Computed values

Calculations on a 2D form of SnCdSe<sub>2</sub> with r2SCAN+D3(BJ) (remark: doubtful) yield a valence band maximum below the vacuum level of 5.69 eV.
Calculations on Zr<sub>9</sub>Cr<sub>3</sub>ReC (P6<sub>3</sub>/mmc) with GGA-PBE yield a net magnetic moment μ of 0.00 μB/atom.
With LDA, we obtain for InAlN<sub>2</sub> (P3m1) a V/N of 12.5 A^3/atom.
With MACE-MPA-0 (machine-learned potential), we obtain for MgCd<sub>2</sub>ZnO<sub>4</sub> (Pm) (+1.6% (100) biaxial strain) an E<sub>strain</sub> of 2.710 meV atom⁻¹ and an average in-plane stress (tensile positive) of 1.803 GPa.
With PBE+D3(BJ), we obtain for CuInI<sub>3</sub>Br (Cm) a mean distance between the indium site and the 6 closest atoms of 2.877 Å.
With GGA-PBE, we obtain for WMoSTe<sub>3</sub> (P3m1) a calculated minimum direct band gap of 0.407 eV.
Calculations on TiAl<sub>2</sub>N<sub>3</sub> (Cmcm) with GGA-PBE yield a density of states within about 0.4 eV of the Fermi energy of 0.233 states/eV per atom.
With rSCAN, we obtain for a 2D form of Ge<sub>2</sub>MoCrTe<sub>6</sub> a valence band maximum below the vacuum level of 5.34 eV.
Calculations on Y<sub>2</sub>HfTiO<sub>7</sub> (Cm) with PW91 yield a calculated E<sub>gap</sub> of 4.21 eV.
With BLYP, we obtain for HfZrMo<sub>4</sub>N<sub>6</sub> (R3) (+0.8% (0001) biaxial strain) a density of states within about 0.4 eV of the Fermi energy of 0.441 states/eV per atom.
Calculations on Fe3Al (Fm-3m) (on the lattice of Fe3Ga) with GGA-PBE (remark: without LO-TO splitting) yield a maximum zone-center phonon frequency (no LO-TO splitting) of 347 cm^-1.
With GGA-PBE, we obtain for Mn3Co (P4/mmm) (+2% biaxial strain in the (001) plane) (remark: doubtful) a strain perpendicular to the (001) plane of -1.639 %.
With revTPSS, we obtain for wurtzite aluminum nitride a V/N of 10.5 A^3/atom. Measurements on it find a volume of 10.43 Å³/atom (diffraction).
With LDA, we obtain for NbWMo2S8 (Pmm2) (remark: doubtful: it includes the strain energy of another functional's geometry) a formation enthalpy of -1.11 eV/atom.
With HSE06, we obtain for a 2D form of carbon (uniaxially strained in-plane by +1.5%, normal to a shortest lattice vector) a calculated E<sub>gap</sub> of 0.00 eV.
Calculations on Pb<sub>3</sub>SnS<sub>4</sub> (P4/mmm) (cell parameters taken from Pb<sub>3</sub>SnSe<sub>4</sub>) with GGA-PBE yield a calculated E<sub>gap</sub> of 0.35 eV.
Calculations on 21R-SiC (R3m) (+2% biaxial strain in the (0001) plane, other dimensions held) with EDIP (force field) yield an E<sub>strain</sub> of 14.46 meV atom⁻¹ and an average in-plane stress (tensile positive) of 10.90 GPa.
Calculations on a sheet of MoTe2 (-1% biaxial strain in its plane) with HSE06 yield a calculated E<sub>gap</sub> of 1.68 eV.
With PET-MAD-S 1.6 (machine-learned potential), we obtain for GeSiO<sub>4</sub> (I-4) (cell parameters taken from SnSiO<sub>4</sub>) a wavenumber of the lowest-lying optical phonon at the Brillouin zone centre (negative if imaginary) of 107.5 cm^-1.
With GGA-PBE, we obtain for PbCaSn2O6 (I-42m) an electron effective mass of 0.39 mₑ.
With GFN1-xTB (tight binding), we obtain for tungsten disulphide (P6<sub>3</sub>/mmc) (+2.4% (0001) biaxial strain) a V/N of 17.7 A^3/atom. Measurements on unstrained WS2 (P63/mmc) find a volume of 17.68 Å³/atom (diffraction).
Calculations on NbMnFe<sub>4</sub> (P-6m2) (+3% biaxial strain in (0001), no Poisson relaxation) with PET-OMat-S (machine-learned potential) yield an E<sub>strain</sub> of 18.78 meV atom⁻¹ and an average in-plane stress (tensile positive) of 7.770 GPa.
With GGA-PBE, we obtain for Nb<sub>3</sub>VO<sub>8</sub> (P2/m) (-4.5% biaxial strain in (001), no Poisson relaxation) a calculated E<sub>gap</sub> of 0.00 eV.
With GGA-PBEsol, we obtain for a 2D form of Hf<sub>2</sub>ZrS<sub>2</sub>Se<sub>4</sub> (uniaxially strained in-plane by +1.5%, normal to a shortest lattice vector) (remark: without LO-TO splitting) a maximum zone-center phonon frequency (no LO-TO splitting) of 299 cm^-1.